Calculated properties

Ga2AlAs3 (space group Cm), (010) surface, 18.1 Å film by HSE06@PBE → theoretical min. direct gap 1.670 eV
Si(001), 5.4 Å film with H-terminated surfaces by HSE06@PBE → theoretical min. direct gap 2.745 eV [expt.: bulk Si (diamond, Fd-3m): smallest direct gap 3.4 eV (approximate)]
In2AlP2Sb(100) (space group Imm2, orthorhombic), film thickness 10.5 Å by HSE06@PBE → theoretical min. direct gap 1.607 eV
CdTiCl6 (space group C2, monoclinic), free-standing 2D crystal, layer count 2 by LAK → theoretical min. direct gap 2.446 eV
Nb2O5(010) (space group Pmmn, orthorhombic), film thickness 12.9 Å by r2SCAN+rVV10 → theoretical min. direct gap 2.670 eV [expt.: bulk Nb2O5 (orthorhombic, Pbam): band gap 3.5 eV]
NaMoO2(11-20) (space group R-3m, rhombohedral), film thickness 5.6 Å by PBEsol (remark: doubtful: the gap is so narrow that the bands may be crossed or inverted) → theoretical min. direct gap 0.103 eV
PtS (space group P42/mmc), (101) surface, 9.0 Å film by HSE06 → theoretical min. direct gap 1.409 eV [expt.: bulk PtS (tetragonal, B17, P42/mmc): optical gap 0.8 eV (polycrystal)]
Si2CGe(11-20) (space group R3m, rhombohedral), film thickness 3.5 Å by PBE+D3(BJ) → theoretical min. direct gap 1.068 eV
Ga2Al3NP4 (space group Cm), (010) surface, 5.6 Å film by HSE06@PBE → theoretical min. direct gap 1.549 eV
wolframite InTaO4 (space group P2/c), (010) surface, 11.6 Å film by PW91 → theoretical min. direct gap 2.892 eV
MgCd4S4Te(100) (space group I-4m2, tetragonal), film thickness 4.3 Å by PBE → theoretical min. direct gap 1.587 eV
2H-SiC(11-20) (space group P63mc, hexagonal), 10.8 Å film with H-terminated surfaces by HSEsol → theoretical min. direct gap 3.645 eV [expt.: bulk SiC (cubic, F-43m): smallest direct gap 6.0 eV (300 K)]
ZnGeBr6 (space group R3, rhombohedral), free-standing 2D crystal, layer count 3 by PBEsol+D3 → theoretical min. direct gap 1.216 eV
In2Ga2SSe3 (space group Cm, monoclinic) by PBE0@PBE → theoretical min. direct gap 1.864 eV
rocksalt CsCl by HSE06 → theoretical min. direct gap 6.380 eV [expt.: CsCl (Pm-3m): band gap 8.3 eV]
AlSb by LDA → theoretical min. direct gap 1.726 eV [expt.: smallest direct gap 2.15 eV]
Sn3Si (space group P3m1), (11-20) surface, 4.4 Å film, hydrogen-capped by PBE → theoretical min. direct gap 2.549 eV
Bi2Sb2SeTe5 (space group Pm), sheet, 1 layer by HSE06@PBE → theoretical min. direct gap 1.475 eV
In4AlP4Sb (space group I-4, tetragonal) by PBE0@PBE → theoretical min. direct gap 2.160 eV
chalcopyrite CuInSe2(110), film thickness 8.3 Å by HSE06+D3(BJ) (remark: doubtful: differences from other cells or methods may come from unequal k-meshes, smearings or other settings) → theoretical min. direct gap 1.493 eV [expt.: bulk CuInSe2 (I-42d): band gap 1.04 eV (298 K)]
Sb4Se3S3 (space group Pmn21), sheet, 2 layers by HSE06@PBE → theoretical min. direct gap 1.523 eV [expt.: Sb4Se3S3 (alloy, Pnma): band gap 1.33 eV (nanostructure, optical absorption)]
VCoSi (space group F-43m, cubic) by HSE06 → theoretical min. direct gap 2.010 eV
InBP2(11-20) (space group R3m, rhombohedral), film thickness 5.4 Å by optB88-vdW → theoretical min. direct gap 0.406 eV
CaCdI4 (space group P2/m, monoclinic), free-standing 2D crystal, layer count 4 by PBE+D3 → theoretical min. direct gap 2.587 eV